DFT results

Mg3Lu4Al (P4/mmm), +1.2% biaxial strain in the (001) plane by HSE -> volume 25.3 Å³ per atom
willemite-type Zn2GeO4 by HSE -> volume 13.4 Å³ per atom; vs measured: volume 13.41 Å³/atom (diffraction)
Cu2SnTe3 (Cmc21) by r²SCAN -> volume 28.7 Å³ per atom
Hf4NbN4 (I4/m) by GGA-PBEsol -> volume 12.3 Å³ per atom
Nb5W4 (I4/mmm) by GGA-PBEsol -> volume 16.6 Å³ per atom
PbPtO3 (Cmcm) by GGA-PBEsol -> volume 12.9 Å³ per atom
K2AuCuTe2 (C2/m) by r²SCAN -> volume 35.9 Å³ per atom
C15 HfW2 by r²SCAN -> volume 18.2 Å³ per atom; vs measured: volume 18.08 Å³/atom (diffraction)
4H-Ag (P63/mmc), +1% uniaxial strain along [11-20] by GGA-PBEsol -> volume 16.7 Å³ per atom; vs measured: unstrained Ag (P63/mmc): volume 18.04 Å³/atom (diffraction)
AgIn2LaBi2 (P-3m1) by r²SCAN -> volume 28.2 Å³ per atom
Cd2Ge3O8 (C2/m), -1.2% uniaxial strain along [100] by r²SCAN -> volume 11.4 Å³ per atom
Cu2ZnSnS4 (I-4), +1.6% biaxial strain in the (110) plane by GGA-PBEsol -> volume 19.8 Å³ per atom; vs measured: unstrained Cu2ZnSnS4 (I-4): volume 20.02 Å³/atom (293 K, diffraction)
SbGa3P2As2 (Cm) by DFT-LDA -> volume 21.8 Å³ per atom
LiBa2PtO6 (I4/mmm) by r²SCAN -> volume 13.2 Å³ per atom
Rb2TlBr3 (Immm) by GGA-PBEsol -> volume 38.3 Å³ per atom
Pd7Ge (Fm-3m), +1.2% biaxial strain in the (001) plane by PET-OMat-S (machine-learned potential) -> volume 15.3 Å³ per atom
CaPbSn4 (Immm) by GGA-PBEsol -> volume 26.9 Å³ per atom
HfZrRuCo (F-43m) by HSE -> volume 16.9 Å³ per atom
MnAl6Ge2 (P-62m) by GGA-PBEsol -> volume 15.7 Å³ per atom
Sr2TeSeV4O16 (C2/m), at 3 GPa by SevenNet-0 (machine-learned potential) -> volume 14.7 Å³ per atom
RuO4 (C2/c) by PET-MAD-S 1.6+D3(BJ) (machine-learned potential) -> volume 15.2 Å³ per atom
Ti2MnPt2CuGa2 (P-4m2) by GGA-PBEsol -> volume 13.8 Å³ per atom
Li2CaAg2P2 (R-3m), -2.4% biaxial strain in the (10-10) plane by PET-MAD-S 1.6 (machine-learned potential) -> volume 16.9 Å³ per atom
B1 ZnO by LDA+U -> volume 8.8 Å³ per atom; vs measured: ZnO (P63mc): volume 11.90 Å³/atom (293 K, diffraction)